According to r2SCAN+D3(BJ), MoWP2I2 in No. 26 (external pressure of 1 GPa) has a volume of 21.9 Å³ per atom. According to PBEsol, AlAgS2 in No. 156 (+2% [1-100] uniaxial strain) has a static dielectric constant of 20.5. At the MACE-MPA-0 (machine-learned potential) level, Rb2O6IBr in No. 8 (remark: without LO-TO splitting) shows a highest zone-center phonon of 779 cm⁻¹. At the PBEsol level, SnSi5C6 in No. 156 (external pressure of 15 GPa) shows a volume of 10.5 Å³ per atom. According to MACE-MPA-0 (machine-learned potential), fluorite-type SnO2 in No. 225 has a lowest optical phonon at the zone centre (negative if imaginary) of 319.9 cm⁻¹. At the LDA level, Sc2GaAlO6 in Cm (on the lattice of In2GaAlO6) (remark: doubtful) shows a hole mass (harmonic mean over directions) of 2.626 m_e. At the HSE06 level, Al4PAs3 in No. 38 (+1.5% (001) biaxial strain) shows a calculated band gap of 1.98 eV. At the PBEsol level, Pt2FeCrP2 in No. 189 shows a calculated band gap of 0.00 eV. According to LDA, ZrHfO4 in No. 115 (-1.6% (001) biaxial strain) has an electron effective mass of 0.87 electron masses. According to HSE06@PBE, Hf3ZrO8 in P-4m2 (-2% biaxial strain in the (100) plane) has a calculated band gap of 6.33 eV. At the PBEsol level, MoN in P63/mmc shows a volume of 9.8 Å³ per atom. Experiment gives MoN (P63mc) a volume of 10.01 Å³/atom (diffraction). According to PBE, CrB-type CaSi in No. 63 (-1% [010] uniaxial strain) has a volume of 23.7 Å³ per atom. Experiment gives unstrained CaSi (Cmcm) a volume of 24.22 Å³/atom (diffraction). According to LDA, Pb2ZrSnO6 in I4mm has a volume of 13.6 Å³ per atom. At the PBE level, Zn2SrSb2 in No. 164 (external pressure of 2 GPa) (remark: doubtful) shows a density of states within about 0.2 eV of the Fermi level of 0.038 states/eV per atom. According to GFN1-xTB (tight binding), AlGa3SbPAs2 in No. 6 (-1.5% (001) biaxial strain) has an energy relative to the unstrained cell of 4.108 meV/atom and a mean in-plane stress, positive in tension of -1.826 GPa. At the PBEsol level, Ni2MnCo3Fe2 in No. 47 shows a volume of 10.9 Å³ per atom. At the LDA level, PbGeCSe in R3m shows a formation energy of 0.37 eV per atom. At the PBE level, CoIr2Si6 in I4/mmm shows a bulk modulus of 174 GPa. According to PBE, La2IrCuSb4 in P-4m2 has a formation energy of -0.69 eV per atom. At the WC level, V5Ta5N12 in No. 150 shows a density of states within about 0.4 eV of the Fermi level of 0.318 states/eV per atom, a spin polarisation near the Fermi level of 56.81 % and a largest spin moment on one atom of 0.899 μB. At the PW91 level, PtNiGe in I-4m2 (-2.25% biaxial strain in the (001) plane) shows a density of states within about 0.2 eV of the Fermi level of 0.367 states/eV per atom and a mean Fermi velocity of 7.957 10⁵ m/s. At the r2SCAN level, AlInZn3O6 in No. 160 (+1% (0001) biaxial strain) shows a lattice constant a of 3.285 Å, a lattice constant c of 41.02 Å, a density of 5.639 g/cm³, a mean distance to the nearest neighbour of 1.952 Å, a shortest distance from O to its first shell of neighbours of 1.865 Å and a longest distance from O to its first shell of neighbours of 2.191 Å. According to GLLB-SC, SnPbO2 in No. 99 (under uniaxial strain of +2% in the [001] direction, other dimensions fixed) has a calculated smallest direct gap of 2.640 eV. According to PBEsol, PbSi5C6 in No. 156 has a volume of 11.5 Å³ per atom.